First-principles data

When Sc$_{3}$SbSe$_{2}$Te$_{4}$ [R3m, rhombohedral] is calculated with N12 (remark: doubtful: the gap is so narrow that the bands may be inverted), the directional harmonic mean hole mass ⟨1/m$_{h}$*⟩⁻¹ is 0.501 m0.
When CdZnSn$_{2}$As$_{4}$ [I$\bar{4}$, tetragonal] (pressurized to 1.5 GPa) is calculated with r2SCAN, the atomic volume is 26.2 Å3/atom.
When In$_{4}$AsBi$_{3}$ [Pmm2, orthorhombic] is calculated with r2SCAN, the ΔE$_{f}$ is -0.14 eV/atom.
When SbAl$_{3}$As$_{4}$ [P3m1, trigonal] is calculated with r2SCAN (remark: without LO-TO splitting), the highest optical phonon frequency at Γ is 362 1/cm.
We ran HSE06+BSE on CaF$_{2}$ [Fm$\bar{3}$m, cubic] (sheared by +3.38% between the [001] and [110] axes) and found that its E$_{B}$ of the lowest-lying direct exciton is 1.317 eV, its E$_{opt}$ (first bright exciton) is 8.366 eV and its n(589 nm) with excitonic effects is 1.573. Measurements on unstrained CaF2 (Fm-3m) find an exciton binding energy of 1 eV (single crystal, from exciton peak to conduction band bottom, spectra accuracy about 0.6 eV, X-ray emission/quantum yield spectra). Measurements on unstrained CaF2 (fluorite, Fm-3m) find a refractive index of 1.434 (visible light).
We ran PET-OMAD-S+D3(BJ) (machine-learned potential) on orthorhombic CsPbBr3 [Pnma] (+2.4% uniaxial strain along [100]) and found that its atomic volume is 34.5 Å3/atom. In the lab, unstrained CsPbBr3 (Pnma) shows a volume of 39.83 Å³/atom (diffraction).
When Mn2CoZn [P4mm] (+1.5% biaxial strain in the (100) plane, other dimensions held) is calculated with r2SCAN, the calculated bandgap is 0.00 eV.
We ran PBEsol on BaLaAg$_{2}$Sb$_{2}$ [P$\bar{3}$m1, trigonal] and found that its bulk modulus B$_{0}$ is 56 GPa.